At the LDA (VWN) level, Cu substituting for Pd (next to 3 Ni and 9 Pd) in NiPd [P-3m1] (16.7% Cu) shows a DOS near E_F (about ±0.4 eV) of 1.486 states/eV per atom, a spin polarization ratio near the Fermi energy of -46.79 %, a total magnetic moment per cell of 4.622 μ_B and a maximum site-projected spin moment of 0.753 μ_B.
According to r2SCAN, the point defect Ge_Al (next to 3 Al and 11 Li) in Li5Al4 [C2/m, No. 12] (1 in 32) has a DOS near E_F (about ±0.4 eV) of 0.141 states/eV per atom.
According to r2SCAN, WMoGeSi3 [Cm, No. 8] has a DOS near E_F (about ±0.4 eV) of 0.117 states/eV per atom.
At the revTPSS level, LaYRu6Si4 [P6/mmm] shows a DOS near E_F (about ±0.4 eV) of 0.813 states/eV per atom.
According to PBEsol, Pt4S2Se3Te3 [P3m1, No. 156] has a DOS near E_F (about ±0.4 eV) of 0.337 states/eV per atom.
At the PBE+D3(BJ) level, the point defect As_Se (site 1 of 3) in SnPtSSe3 [P3m1, No. 156] (1 in 12) shows a DOS near E_F (about ±0.4 eV) of 0.254 states/eV per atom.
According to PBE+D3, AlIn3Sb2Bi2 [Fmm2] has a DOS near E_F (about ±0.4 eV) of 0.327 states/eV per atom.
At the PBE level, ZrHg3 [Pm-3m] (remark: doubtful) shows a DOS near E_F (about ±0.4 eV) of 0.710 states/eV per atom.
According to r2SCAN, the point defect Ge_P (site 1 of 4) in PtSn3P2 [P1, No. 1] (25% Ge) has a DOS near E_F (about ±0.4 eV) of 0.270 states/eV per atom.
According to PBEsol, the point defect P_Sb in gold diantimonide (AuSb2) [Pa-3, No. 205] (1 in 16) has a DOS near E_F (about ±0.4 eV) of 0.403 states/eV per atom.
At the TPSS level, a neutral Hf interstitial in Hf4C3N [Pm-3m] (32-atom cell) shows a DOS near E_F (about ±0.4 eV) of 0.245 states/eV per atom.
At the PBEsol level, the point defect Ca_Sr in Sr2TiFeO6 [Fm-3m, No. 225] (1 in 8) shows a DOS near E_F (about ±0.4 eV) of 0.294 states/eV per atom, a spin polarization ratio near the Fermi energy of -93.54 %, a total magnetic moment per cell of 8 μ_B and a maximum site-projected spin moment of 1.523 μ_B.
According to r2SCAN+D4, La5Bi3 [P6_3/mcm, No. 193] has a DOS near E_F (about ±0.4 eV) of 0.916 states/eV per atom.
At the PBEsol level, the neutral point defect v_N (next to 3 Hf and 2 Mo) in HfMoN2 [P-6m2, No. 187] (32-atom cell) shows a DOS near E_F (about ±0.4 eV) of 0.418 states/eV per atom.
According to PBE, P substituting for C (next to 3 Mo and 3 W) in W2MoC3 [P-6m2] (16.7% P) has a DOS near E_F (about ±0.4 eV) of 0.228 states/eV per atom.
According to PBEsol, ZrW2 [Fd-3m, No. 227] has a DOS near E_F (about ±0.4 eV) of 0.484 states/eV per atom.
According to revTPSS, the point defect S_N in cubic zirconium nitride (1 in 16) has a DOS near E_F (about ±0.4 eV) of 0.315 states/eV per atom.
According to LAK, Hf2TiC3 [Immm, No. 71] has a DOS near E_F (about ±0.4 eV) of 0.124 states/eV per atom.
At the MS2 level, the neutral point defect v_Ge (next to 2 Ge and 6 Pt) in Pt8Ge3Si5 [Pm, No. 6] (32-atom cell) shows a DOS near E_F (about ±0.4 eV) of 0.249 states/eV per atom.
According to r2SCAN, TiNbB2 [Amm2, No. 38] has a DOS near E_F (about ±0.4 eV) of 0.377 states/eV per atom.
According to PBE, Cu substituting for Ni (next to 6 Al and 7 Ni) in Ni5Al3 [Cmmm] (under -2% of biaxial strain in the (001) plane ({110} on the underlying tetragonal axes), 10% Cu) has a DOS near E_F (about ±0.4 eV) of 0.505 states/eV per atom.
At the PBEsol level, Hf3Mo2WN6 [P-62m, No. 189] shows a DOS near E_F (about ±0.4 eV) of 0.485 states/eV per atom and a mixing enthalpy with respect to P-6m2 HfWN2 and P-6m2 HfMoN2 of -1.866 meV atom⁻¹.
According to PBEsol, hafnium indium carbide MAX phase has a DOS near E_F (about ±0.4 eV) of 0.282 states/eV per atom.
At the PBEsol level, a neutral Si vacancy in Ti2SiGe [Pmmm] (32-atom cell) shows a DOS near E_F (about ±0.4 eV) of 0.736 states/eV per atom.
At the rVV10 level, iron(II) iodide (FeI2) [P-3m1, No. 164] shows a DOS near E_F (about ±0.4 eV) of 0.974 states/eV per atom, a spin polarization ratio near the Fermi energy of -80.50 % and a maximum site-projected spin moment of 3.423 μ_B. As measured, it has an ordered moment of 3.7 μB (for Fe).
At the PBE level, nickel aluminate spinel (remark: doubtful) shows a DOS near E_F (about ±0.4 eV) of 0.414 states/eV per atom and a spin polarization ratio near the Fermi energy of -99.96 %.
At the rVV10 level, the neutral point defect v_Se (site 2 of 3) in NbWSe3Te [P3m1, No. 156] (24-atom cell) (remark: doubtful) shows a DOS near E_F (about ±0.4 eV) of 0.321 states/eV per atom.
At the PBE+D3(BJ) level, the point defect Br_Te (site 2 of 2) in mitrofanovite Pt3Te4 [R-3m, No. 166] (1 in 16) shows a DOS near E_F (about ±0.4 eV) of 0.373 states/eV per atom.
According to rev-vdW-DF2, α-titanium trichloride has a DOS near E_F (about ±0.4 eV) of 0.633 states/eV per atom, a spin polarization ratio near the Fermi energy of 89.13 % and a maximum site-projected spin moment of 0.834 μ_B.
According to LDA, the point defect Nb_Ti (site 3 of 3) in HfTi3Si4 [Pm, No. 6] (16.7% Nb) has a DOS near E_F (about ±0.4 eV) of 0.398 states/eV per atom.
According to LDA, MoRuN2 [P6_3/mmc, No. 194] has a DOS near E_F (about ±0.4 eV) of 0.741 states/eV per atom.
According to PBE+D3(BJ), Cl substituting for S (next to 3 Ta) in TaMoS4 [P-6m2] (under -1% of biaxial strain in the (0001) plane, 25% Cl) (remark: doubtful: the average over energy may be far from the value at the Fermi level itself, and can even change the other way) has a DOS near E_F (about ±0.4 eV) of 0.056 states/eV per atom.